First-principles data

[PBEsol] In2GaSb3 [P3m1]: polycrystalline shear modulus in the Voigt-Reuss-Hill approximation = 22.61 GPa, polycrystalline Young's modulus (Hill) = 58.12 GPa, c11 = 78.12 GPa, c12 = 29.78 GPa, c13 = 25.96 GPa, c33 = 86.40 GPa
[LDA] ZrO2, (001)-oriented film, thickness ~14 Å, Se replacing the outermost O atoms: EA = 4.84 eV
[PBE] RhB [P63/mmc], (10-10) surface, 11.6 Å film (remark: doubtful: it includes the strain energy of another functional's geometry): surface energy = 2.35 J/m²
[PBE] FeS(0 0 1) surface [Pnma], film thickness 11.1 Å (remark: doubtful): N(E) within ~0.2 eV of EF = 0.794 states/eV per atom
[PBE] NbSi2, (0001)-oriented film, ca. 13 Å thick: lattice parameter a = 4.812 Å, cell length b = 8.335 Å, average distance from each atom to its closest neighbor = 2.584 Å, vertical distance between the top and bottom atoms = 11.09 Å
[optB88-vdW] GeBiSbTe4 [R3m], sheet, 1 layer (remark: doubtful: it includes the strain energy of another functional's geometry): E_f = -0.09 eV/atom
[BLYP] BaCdPF(1 0 0) surface [P4/nmm], film thickness 8.6 Å: calculated energy gap = 1.35 eV
[r²SCAN+rVV10] zircon LuVO4(1 1 0) surface, film thickness 10.0 Å: surface energy = 1.14 J/m²
[PET-MAD-S 1.6 (machine-learned potential)] 15R-ZnS: E_f = -1.02 eV/atom; vs experimental value: ZnS (phase not stated): formation enthalpy -202.9 kJ/mol (298 K)
[PBEsol] Pt2Si [I4/mmm], (101) surface, 16.4 Å film: surface energy = 1.53 J/m²
[LDA] ordered Sn1.5Ge0.5C(11-20) surface [P3m1], film thickness 7.6 Å (remark: doubtful: it includes the strain energy of another functional's geometry): surface energy = 0.98 J/m²
[PBEsol+D3(BJ)] ordered GaP0.6As0.4 [Cm], neutral V_As center (site 1 of 2), supercell of 30 atoms: calculated maximum bandgap in the neighbourhood of the Fermi energy = 0.414 eV, calculated electronic gap between occupied and empty levels = 0.000 eV; vs experimental value: undoped GaP0.6As0.4 (alloy, F-43m): band gap 2.1 eV (300 K)
[r2SCAN] Y2Sc2InN5 [R3m], Sn_In center, 1 out of 4: lattice parameter a = 3.326 Å, c = 40.43 Å, ⟨dNN⟩ (dopant site, 6-fold coordination) = 2.273 Å, change in average atomic volume = -0.460 %
[PBEsol] AlN, sheet: lattice parameter a = 3.114 Å, vertical distance between the top and bottom atoms = 0.000 Å
[PBE] rock-salt ScN [Fm-3m], (001) surface, 9.0 Å film: EA = 3.44 eV
[r2SCAN] R8 Ge [R-3], (10-10) surface, 9.4 Å film, hydrogen-capped: ionisation energy = 4.65 eV
[PET-OMat-S (machine-learned potential)] Pd [Fm-3m]: polycrystalline shear modulus in the Voigt-Reuss-Hill approximation = 36.20 GPa, polycrystalline Young's modulus (Hill) = 101.0 GPa, c11 = 178.4 GPa, c12 = 149.6 GPa, c44 = 65.79 GPa, Poisson's ratio from the Hill-averaged bulk and shear moduli = 0.394; vs experimental value: shear modulus 43 GPa (polycrystal, coarse-grained, fully dense), Young's modulus 115 GPa (fcc, 293 K, static), C11 227 GPa (fcc, 300 K), C12 176 GPa (fcc, 298 K), C44 71.73 GPa (fcc, single crystal, 300 K, adiabatic), Poisson's ratio 0.39 (296 K, annealed)
[rev-vdW-DF2] α-GeSe [Pnma], sheet, 3 layers: energy of cleavage = 0.51 J/m²
[PBEsol] monoclinic Ag2CO3, neutral V_O center (3-fold site), supercell of 36 atoms: average outward displacement of the defect's nearest neighbors = -0.302 Å, maximum atomic displacement in the host lattice = 0.418 Å
[PBE] NbPO5 [P4/nmm]: lattice parameter a = 6.486 Å, c = 4.216 Å
[PET-OMAD-S (machine-learned potential)] ScTaGa2Si2 [C2]: atomic volume = 15.9 Å3/atom
[LDA] Pb5S4Se [I4/mmm] (remark: doubtful: the gap is so narrow that the bands may be crossed or inverted): calculated energy gap = 0.02 eV
[r²SCAN+rVV10] PtCoO2 delafossite (remark: doubtful): N(E) within ~0.2 eV of EF = 0.124 states/eV per atom
[PBEsol] K3TaO8 [I-42m], Na_K center (8-fold site), 1 out of 6: substitution energy E_sub = 0.60 eV
[PBE] TiCr2Mo3N6 [P-31m]: calculated density = 7.693 g/cm3, average distance from each atom to its closest neighbor = 2.097 Å, lattice parameter a = 4.900 Å, c = 5.437 Å, mean bond length at the Cr site for 6-fold coordination = 2.067 Å, mean bond length at the Ti site for 6-fold coordination = 2.089 Å
[PBEsol] SiO2 [P2_1]: lattice parameter a = 4.986 Å, cell length b = 8.324 Å, c = 5.070 Å, calculated density = 2.177 g/cm3, average distance from each atom to its closest neighbor = 1.615 Å, β (conventional cell) = 119.4 °; vs experimental value: SiO2 (amorphous, fused quartz glass): density 2.2 g/cm³ (293 K)
[PBEsol] LiC(0 1 0) surface [Immm], film thickness 4.8 Å: ionisation energy = 5.97 eV
[PBEsol] WMo2 [Fmmm]: N(E) within ~0.2 eV of EF = 0.590 states/eV per atom, average Fermi velocity = 7.264 10⁵ m/s
[PBEsol] α-B2O3 [P3121]: lattice parameter a = 4.351 Å, c = 8.340 Å; vs experimental value: a = 4.336, c = 8.34 Å
[PBEsol] SrPbTi2O6 [I-42m] (remark: doubtful): harmonic mean of the directional hole effective masses = 1.034 m₀
[PBE+U] Sr2HfTiO6(1 0 0) surface [I4/m], film thickness 11.2 Å: ionisation energy = 5.97 eV
[vdW-DF-C09] zinc-blende GaP [F-43m], (110) surface, 5.8 Å film: ionisation energy = 5.29 eV; vs experimental value: ionisation energy 5.98 eV (single crystal, (110) face, 1x1 surface)